Calculated properties

CrFeAl2 [No. 123], molybdenum-for-chromium substitution, 1-in-8 replacement by LDA => density of states N(E) averaged over approximately EF ± 0.4 eV 0.907 states/eV per atom, spin polarization ratio near the Fermi energy 2.47 %, highest spin magnetic moment among all atomic sites 2.184 μB
SnGe [No. 216] by PET-OMat-S (machine-learned potential) => atomic volume 30.0 Å3/atom
rock-salt lead monotelluride [No. 225], (110) surface plane, 4.6 Å thick film by HSE06@PBE => electron affinity χ 3.35 eV; vs experiment: PbTe (Fm-3m): electron affinity = 4.6 eV (photoemission)
Zr3Te2S [No. 155], (10-10) surface plane, 5.5 Å thick film by PBEsol => work function φ 3.98 eV
TiIrO4 [No. 65], (010) surface plane, 9.7 Å thick film by PBEsol => surface energy σ 1.01 J/m²
zirconium chloronitride, free-standing 2D crystal by PBE0@PBE => calculated widest gap in the density of states around EF 3.863 eV, calculated occupied-unoccupied gap 3.863 eV
Ga4P3N [No. 215] by WC (remark: doubtful: it includes the strain energy of another functional's geometry) => ΔE_mix vs. F-43m GaN and F-43m GaP 145.7 meV/atom
Ba2SbVO6 [Pm] by PBE => atomic volume 18.7 Å3/atom
cadmium monoxide, (10-10)-oriented film, approximately 12 Å thick, with Cu on the outermost Cd sites by r²SCAN (remark: doubtful) => work function φ 5.54 eV
Cs3CuAu2Zr3N6 [No. 21] by PBE (remark: doubtful: the cell and its end members may not have kept one structure) => ΔE_mix vs. P-4m2 CsCuZrN2 and P-4m2 CsAuZrN2 -6.657 meV/atom
rock-salt NaCl [No. 225] by PBE => a 5.690 Å, ρ_calc 2.107 g/cm³, mean NN distance 2.845 Å, mean interatomic distance between chlorine and its 6 nearest neighbouring atoms 2.845 Å; vs experiment: a = 5.628 Å (rock salt, native rock salt, trace KCl), density = 2.16 g/cm³ (face-centred cubic)
Ga2TeSe [Cm], sheet, 1 layer by r²SCAN (remark: doubtful) => electron affinity χ 3.72 eV
In [Im-3m], (001) surface, 9.5 Å film by PBE => work function φ 3.82 eV; vs experiment: In (I4/mmm): work function = 4.09 eV (polycrystal, photoelectric effect)
hafnium(IV) selenide [No. 194], free-standing 2D crystal, 1-layer-thick film by r²SCAN => ionization potential (IP) 6.68 eV
SnBi [No. 44], at a (100) biaxial strain of +2.4% by PBE => density of states N(E) averaged over approximately EF ± 0.4 eV 0.515 states/eV per atom
Mo3ReS6Se2 [No. 8], neutral molybdenum self-interstitial, 24-atom cell, μi = μi(pure element) by PET-OMAD-S (machine-learned potential) (remark: doubtful: it includes the strain energy of another functional's geometry) => formation enthalpy 1.09 eV
CuPt-ordered GaAlAs2 [R3m] by r²SCAN => calculated widest gap in the density of states around EF 1.372 eV, calculated occupied-unoccupied gap 1.372 eV
SnO2 [I4/m], (100) surface, 10.8 Å film by rigid-ion Morse (force field) => surface energy σ 1.26 J/m²
TiNbFe4 [No. 186] by PBEsol (remark: doubtful: it includes the strain energy of another functional's geometry) => E_f -0.19 eV atom⁻¹
Cs2SnI6 [Fm-3m], (111) surface, 7.0 Å film by PBE => mean NN distance 3.154 Å, distance between the top and bottom atomic planes of the slab 3.377 Å, minimum nearest-neighbour distance 2.917 Å
InAlNSb [P3m1], (11-20) surface, 5.8 Å film by PET-OMat-S (machine-learned potential) => surface energy σ 0.32 J/m²
W4TaMo3 [No. 6] by PBEsol => density of states N(E) averaged over approximately EF ± 0.4 eV 0.536 states/eV per atom, ΔE_mix vs. Ama2 WMo and Ama2 WTa -24.44 meV/atom
TaNb3P4 [C2] by r²SCAN => mean interatomic distance between niobium and its 6 nearest neighbouring atoms 2.539 Å, mean interatomic distance between tantalum and its 6 nearest neighbouring atoms 2.537 Å
Hf2Te3S3, selenium-for-sulfur substitution (next to 2 Hf and 2 Te) in a sheet, dopant: Se, 8.33% by PBE (remark: doubtful) => work function φ 4.66 eV